Calculated properties

crystal	space group	case	theory	remark	result	observed
ZrTi₃Ge₄Si₄	#5	-1% uniaxial strain along [001]	r²SCAN	-	a 8.554 Å; lattice constant b 5.011 Å; c lattice constant 8.670 Å; calculated density 5.699 g/cc; avg. NN distance rNN 2.566 Å; shortest Ti–neighbor distance in the first coordination shell 2.568 Å	-
MnP-type PdGe	Pnma	+1% biaxial strain in the (010) plane	GGA-PBEsol	-	density of states N(E) averaged over approximately EF ± 0.2 eV 0.299 states/eV per atom; strain energy per atom 0.920 meV/atom; half-trace of the in-plane stress tensor (compression negative) 0.761 GPa	-
TiTaRu₂	#123	-	AM05	doubtful: it includes the strain energy of another functional's geometry	formation enthalpy -0.5 eV/atom	-
Hf₃Zr₃Si₂O₁₆	#5	-	MACE-MPA-0+D3(BJ) (machine-learned potential)	-	Voigt–Reuss–Hill shear modulus 38.22 GPa; aggregate Young's modulus Y (VRH) 108.4 GPa; VRH Poisson's ratio 0.417; longitudinal sound velocity vl (polycrystalline) 6.121 km/s; polycrystalline shear wave velocity 2.303 km/s; Debye temperature derived from elastic moduli 352.4 K	-
Co₅Ni₂SiGe₃	#187	at 6 GPa	r²SCAN	-	density of states N(E) averaged over approximately EF ± 0.4 eV 0.647 states/eV per atom; spin polarisation of the electronic states near the Fermi level -29.80 %; largest single-site spin moment (m_max) 1.283 Bohr magnetons	-
TiMo₂NbS₈	#156	-	optB88-vdW	-	average volume per atom 19 Å3/atom	-
FeB-type TiSi	Pnma	-1.5% uniaxial strain along [010]	MACE-MPA-0 (machine-learned potential)	-	lowest optical phonon frequency at Γ (imaginary shown as negative) 133.4 cm^-1	-
β-HgS	F-43m	-	B3LYP	-	calculated lowest direct bandgap 0.545 eV	HgS (F-43m): optical gap = 0.54 eV (film, absorption edge from transmission and reflection)
Fe₆GaBi	#187	spins alternating (0001) planes	PW91	-	density of states N(E) averaged over approximately EF ± 0.2 eV 1.135 states/eV per atom; spin polarisation of the electronic states near the Fermi level 3.81 %; largest single-site spin moment (m_max) 1.936 Bohr magnetons	-
MoVSe₄	#187	-1.5% biaxial strain in the (0001) plane	rev-vdW-DF2	-	perpendicular strain ε⊥ along the (0001) normal 0.627 %	-
Ge2Sn9C	P3m1	-	PET-MAD-S 1.6 (machine-learned potential)	-	single-crystal elastic constant C44 17.60 GPa	-
In2GaAs2Sb	P-3m1	-0.8% biaxial strain in the (0001) plane	GGA-PBE	-	perpendicular strain ε⊥ along the (0001) normal 0.968 %	-
Ni₂Si	#225	-	r²SCAN	-	density of states N(E) averaged over approximately EF ± 0.2 eV 0.628 states/eV per atom; mean Fermi speed 4.638 10⁵ m/s	-
K₃Eu₂AuAs₂	#194	-	PBE+U	-	net magnetic moment μ 2.0 μB/atom	-
Lu₂O₃	#115	-	r²SCAN	-	bulk modulus B 128 GPa	Lu2O3 (Ia-3): bulk modulus = 161 GPa (powder, sonic resonance)
Cu4In3Sn	Pmm2	+1% uniaxial strain along [100]	GGA-PBE	-	a 3.593 Å; lattice constant b 4.136 Å; c lattice constant 9.936 Å; calculated density 8.068 g/cc; avg. NN distance rNN 2.653 Å; shortest Sn–neighbor distance in the first coordination shell 2.764 Å	-
La3FeAl2O9	P4/mmm	+1% uniaxial strain along [001]	GGA-PBEsol	-	net magnetic moment μ 0.2 μB/atom	-
HfTiB₂	#11	-0.5% biaxial strain in the (001) plane	PET-OMat-S (machine-learned potential)	-	strain energy per atom 0.795 meV/atom; half-trace of the in-plane stress tensor (compression negative) -2.180 GPa	-
rock-salt LiI	-	-	GGA-PBEsol	-	calculated lowest direct bandgap 4.343 eV	band gap = 5.9 eV
L12 CdPt₃	-	-	GGA-PBEsol	-	calculated density 18.36 g/cc; avg. NN distance rNN 2.815 Å; a 3.981 Å; average Cd-site bond length (12 nearest neighbors) 2.815 Å	a = 3.977 Å (α', ordered Cu3Au type)
willemite-II Si3N4	I-43d	-2% uniaxial strain along [111]	LDA	-	average volume per atom 9 Å3/atom	unstrained Si3N4 (P63/m): volume = 10.39 Å³/atom (150 K, diffraction)
SnMoS₄	#187	on the lattice of SnMoSe4	rVV10	-	calculated Eg 0.0 eV	-
SnSi₅C₄Ge₂	#156	-	r²SCAN	-	calculated Eg 0.0 eV	-
ScAgCdAl	F-43m	-	GGA-PBEsol	-	formation enthalpy -0.3 eV/atom	-
VZrTi2Si8	Amm2	-	r2SCAN+SOC	-	density of states N(E) averaged over approximately EF ± 0.4 eV 0.348 states/eV per atom	-
Bi₂Sb₂Te₃Se₃	-	nanosheet, -0.8% biaxial strain in its plane	LDA	-	E_vac − E_VBM 5.3 eV	-
In₂GaAlO₆	#146	-2.25% uniaxial strain along [1-100]	r²SCAN	-	calculated lowest direct bandgap 2.884 eV	-
Mg₃ZnTe₄	#221	-	PET-OMat-S (machine-learned potential)	-	formation enthalpy -0.6 eV/atom	-
Cs₂SnPbCl₆	#123	-	GGA-PBEsol	without LO-TO splitting	maximum zone-center phonon frequency (no LO-TO splitting) 241 cm^-1	-
tetragonal SrRuO₃	#140	+0.8% biaxial strain in the (001) plane	MACE-MPA-0 (machine-learned potential)	-	strain energy per atom 0.844 meV/atom; half-trace of the in-plane stress tensor (compression negative) 1.340 GPa	-
TiTa₇Al₂C₆	#156	-0.5% biaxial strain in the (0001) plane	r²SCAN	-	a 3.105 Å; c lattice constant 24.22 Å; calculated density 11.83 g/cc; avg. NN distance rNN 2.264 Å; shortest C–neighbor distance in the first coordination shell 2.115 Å; longest C–neighbour distance in the first coordination sphere 2.245 Å	-
ZrVMn	#74	-	GGA-PBEsol	-	density of states N(E) averaged over approximately EF ± 0.2 eV 0.834 states/eV per atom	-